Simulation summary

CrC4 (space group P4/mnc) by optB88-vdW → density of states within about 0.4 eV of the Fermi energy 0.373 states/eV per atom, spin polarisation near the Fermi level 33.85 %, maximum spin magnetic moment on a single atom 2.398 μ_B
Ca3HgF8 (space group Pm-3m) by DFT-r2SCAN → hole conductivity effective mass (directional harmonic mean) 2.336 mₑ, GH 37.41 GPa, Hill-averaged Young's modulus 99.13 GPa, maximum phonon frequency at Γ (simulation cell) 399.7 cm⁻¹, alloy formation enthalpy from the Fm-3m parent compounds CaF2 and HgF2 1.718 meV atom⁻¹, Poisson's ratio (Hill) 0.325
Li2CaPbBr6 (space group R3) by PET-OMAD-S (machine-learned potential) (remark: without LO-TO splitting) → highest phonon wavenumber at q = 0 (without LO–TO splitting) 249 cm⁻¹
wurtzite SiGe (space group P63mc) by DFT-PBEsol → computed Eg^dir 0.397 eV
Cu2ZnSiS4 (space group Pmn21) by LDA+U → computed Eg^dir 1.672 eV [expt.: smallest direct gap 3.32 eV (wurtz-stannite, 300 K)]
Ca3PF3 (space group P2_1/m) by BLYP (remark: doubtful) → hole conductivity effective mass (directional harmonic mean) 1.046 mₑ
Zr4AgGa (space group I422) by DFT-PBEsol → lowest optical-branch frequency at the BZ center (negative for an imaginary mode) 96.42 cm⁻¹
LuAlCl6 (space group C2) by rVV10 → GH 9.07 GPa, Hill-averaged Young's modulus 23.42 GPa, Poisson's ratio (Hill) 0.292
CsBa2TaO5 (space group Immm), at the lattice parameters of RbBa2TaO5 by DFT-PBEsol → static k value 27
MnP-type WP, uniaxially strained by +2% along [100] by DFT-PBEsol → volume per atom 14 Å³ per atom [expt.: unstrained WP (Pnma): volume 14.39 Å³/atom (diffraction)]
Zr2CS MAX phase (space group P63/mmc) by DFT-PBEsol → volume per atom 15 Å³ per atom [expt.: volume 15.12 Å³/atom (diffraction)]
Cd3Hg3S4Te2 (space group P3m1) by DFT-r2SCAN → lowest optical-branch frequency at the BZ center (negative for an imaginary mode) 14.10 cm⁻¹, κL (⊥ c, 300 K) 1.012 W/mK